YTiSi (yttrium titanium silicide) (P4/nmm, #129) / MACE-MPA-0 (machine-learned potential) (remark: without LO-TO splitting) / highest phonon wavenumber at q = 0 (without LO–TO splitting) 277 cm⁻¹
Ga4Se3S (P3m1) / PET-OMat-S+D3(BJ) (machine-learned potential) (remark: without LO-TO splitting) / highest phonon wavenumber at q = 0 (without LO–TO splitting) 321 cm⁻¹; vs experiment: Ga4Se3S (alloy, P-6m2): highest zone-centre phonon = 324.9 cm⁻¹ (300 K, Raman scattering)
Ge1 Hf1 Ni1 Si1 (Pm, #6) / PET-OMat-S (machine-learned potential) (remark: without LO-TO splitting) / highest phonon wavenumber at q = 0 (without LO–TO splitting) 349 cm⁻¹
Na3AsTe4 (P-421c) / SevenNet-l3i5 (machine-learned potential) (remark: without LO-TO splitting) / highest phonon wavenumber at q = 0 (without LO–TO splitting) 219 cm⁻¹
layered LiNbO2 / DFT (PBEsol) (remark: without LO-TO splitting) / highest phonon wavenumber at q = 0 (without LO–TO splitting) 704 cm⁻¹
Fe-Co-Ni compound Fe6CoNi (Amm2, #38) / PET-OMat-S (machine-learned potential) (remark: without LO-TO splitting) / highest phonon wavenumber at q = 0 (without LO–TO splitting) 302 cm⁻¹
Ge1 Si3 (P2/m, #10), -2.4% biaxial strain in (100), no Poisson relaxation / GFN1-xTB (tight binding) (remark: without LO-TO splitting) / highest phonon wavenumber at q = 0 (without LO–TO splitting) 479 cm⁻¹; vs experiment: Si0.75Ge0.25 (diamond-type random alloy, Fd-3m): highest zone-centre phonon = 502 cm⁻¹ (film, 300 K, Raman scattering)
KYAu2Al2 (Cm) / PET-OMat-S (machine-learned potential) (remark: without LO-TO splitting) / highest phonon wavenumber at q = 0 (without LO–TO splitting) 308 cm⁻¹
B1 Be2 Cl2 K1 O3 (R32, #155) / SevenNet-l3i5 (machine-learned potential) (remark: without LO-TO splitting) / highest phonon wavenumber at q = 0 (without LO–TO splitting) 1242 cm⁻¹
B2 NiAl (Pm-3m), at 1.5 GPa / MEAM (force field) (remark: without LO-TO splitting) / highest phonon wavenumber at q = 0 (without LO–TO splitting) 312 cm⁻¹
NbTaC2 (niobium tantalum carbide) (P4/mmm, #123), using the VTaC2 cell parameters / r2SCAN meta-GGA (remark: without LO-TO splitting) / highest phonon wavenumber at q = 0 (without LO–TO splitting) 694 cm⁻¹
wurtzite InP (P63mc, #186), +3% uniaxial strain parallel to [0001] / Vashishta (force field) (remark: without LO-TO splitting) / highest phonon wavenumber at q = 0 (without LO–TO splitting) 340 cm⁻¹; vs experiment: unstrained InP (zinc blende, F-43m): highest zone-centre phonon = 302 cm⁻¹ (confocal micro-Raman)
As1 Ga1 In1 Sb1 (R3m, #160) / SevenNet-0 (machine-learned potential) (remark: without LO-TO splitting) / highest phonon wavenumber at q = 0 (without LO–TO splitting) 195 cm⁻¹
AlB2-type TaB2 (P6/mmm, #191) / PW91 (remark: without LO-TO splitting) / highest phonon wavenumber at q = 0 (without LO–TO splitting) 813 cm⁻¹
Ge1 Hf2 O8 Sn1 (P2/m, #10) / SevenNet-0 (machine-learned potential) (remark: without LO-TO splitting) / highest phonon wavenumber at q = 0 (without LO–TO splitting) 757 cm⁻¹
F1 N1 Ti1 (F-43m, #216) / DFT (PBEsol) (remark: without LO-TO splitting) / highest phonon wavenumber at q = 0 (without LO–TO splitting) 529 cm⁻¹